According to r²SCAN+rVV10, FeLi₂N₆Os (space group R3̄) (remark: doubtful: it includes the strain energy of another functional's geometry) has a ΔHf of 0.7 eV per atom.

At the SevenNet-0 (machine-learned potential) level, hexagonal lanthanum bromide shows a volume per atom of 32 Å^3/atom. As measured, it has a volume of 30.98 Å³/atom (diffraction).

According to TPSS, zinc-blende cadmium telluride (space group F4̄3m) has a volume per atom of 36 Å^3/atom. Experiment gives CdTe (F-43m) a volume of 34.01 Å³/atom (diffraction).

According to PBEsol, strontium titanate (space group P6₃/mmc) (uniaxially strained by -1% along [11̄00]) has a hole conductivity effective mass (directional harmonic mean) of 1.619 m0, a strain energy of 0.275 meV/atom and a uniaxial stress (+ tensile, − compressive) of -1.535 GPa.

According to r2SCAN, Ca₂O₉SrTi₃ (space group Amm2) has an average electron effective mass of 0.70 m0.

At the LDA level, Al₂CoRu (space group P4/mmm) (biaxially strained by -1.6% in the (001) plane) shows a mean density of states in a window of roughly ±0.2 eV centred on EF of 0.553 states/eV per atom and an avg. Fermi velocity vF of 4.000 10⁵ m/s.

According to optB88-vdW, TiMoN2 (space group P-6) (+4.5% biaxial strain in the (0001) plane, other dimensions held) has a mean density of states in a window of roughly ±0.4 eV centred on EF of 0.221 states/eV per atom.

At the r2SCAN level, MoTaW₁₂ (space group P1̄) shows a unit-cell parameter a of 5.262 Å, a unit cell dimension b of 5.263 Å, a unit-cell parameter c of 9.410 Å, a D_calc of 18.40 g/cm3, a ⟨dNN⟩ of 2.736 Å and a minimum first-shell distance around Ta of 2.744 Å.

At the PBE level, In₂N₅Sc₂Y (space group Imm2) (remark: doubtful) shows a hole conductivity effective mass (directional harmonic mean) of 0.403 m0.

At the PBE level, Lu₂O₆SnSr (space group R32) shows a D_calc of 7.418 g/cm3, a ⟨dNN⟩ of 2.091 Å, a unit-cell parameter a of 5.845 Å, a unit-cell parameter c of 14.81 Å and an average distance from the Lu site to its 6 nearest neighbors of 2.222 Å.

At the r2SCAN level, InN₄Sc₃ (space group R3̄m) shows a calculated VBM–CBM gap of 1.0 eV.

According to PBE+D3(BJ), Ga2SeTe2 (space group C2/m) has a volume per atom of 26 Å^3/atom.

According to EAM (force field), Mo₂W₅ (space group Fmmm) (biaxially strained by -1.5% in the (001) plane) has a volume per atom of 16 Å^3/atom.

According to GW (G₀W₀@PBE), MoSeTe (space group P6̄m2) (biaxially strained by -2% in the (0001) plane) (remark: doubtful) has a calculated VBM–CBM gap of 0.9 eV.

According to TPSS, RhRu (space group P2/m) has a mean density of states in a window of roughly ±0.2 eV centred on EF of 1.114 states/eV per atom.

According to MS2, GaInP₂ (space group P3m1) (uniaxially strained by +2% along [112̄0]) has a calculated lowest direct bandgap of 0.971 eV. Experimentally, unstrained GaInP2 (alloy, F-43m) has a band gap of 1.9 eV (295 K).

According to PET-OMat-S (machine-learned potential), tetragonal CoLa₂O₄ (space group I4/mmm) (uniaxially strained by -1% along [100]) has a volume per atom of 14 Å^3/atom. When unstrained CoLa2O4 (Cmce) is measured, the volume is 13.50 Å³/atom (diffraction).

According to PBE, O₆SnSr₂Ti (space group P4/mmm) (lattice parameters set to Ba₂TiSnO₆ values) (remark: doubtful) has a hole conductivity effective mass (directional harmonic mean) of 1.151 m0.

According to PBE0@PBE, Al₅GaN₃P₃ (space group Cm) has a calculated lowest direct bandgap of 1.719 eV.

At the r2SCAN level, InGaAlP3 (space group Cm) (at 2 GPa) shows a volume per atom of 22 Å^3/atom.

According to PBEsol, Ga₂InO₆Sc (space group R3) has a volume per atom of 11 Å^3/atom.

According to r2SCAN, BST50 (space group Cm) (+4.5% [100]/[010] shear strain) (remark: doubtful) has a hole conductivity effective mass (directional harmonic mean) of 1.235 m0.

At the rev-vdW-DF2 level, Sn5Ge3 (space group Cm) (+3% uniaxial strain along [010]) shows a mean density of states in a window of roughly ±0.2 eV centred on EF of 0.108 states/eV per atom.

At the vdW-DF-cx level, selenium (space group P3₁21) shows a calculated VBM–CBM gap of 0.3 eV. In the lab, Se (hexagonal, P3121) shows a band gap of 1.74 eV (300 K, direct).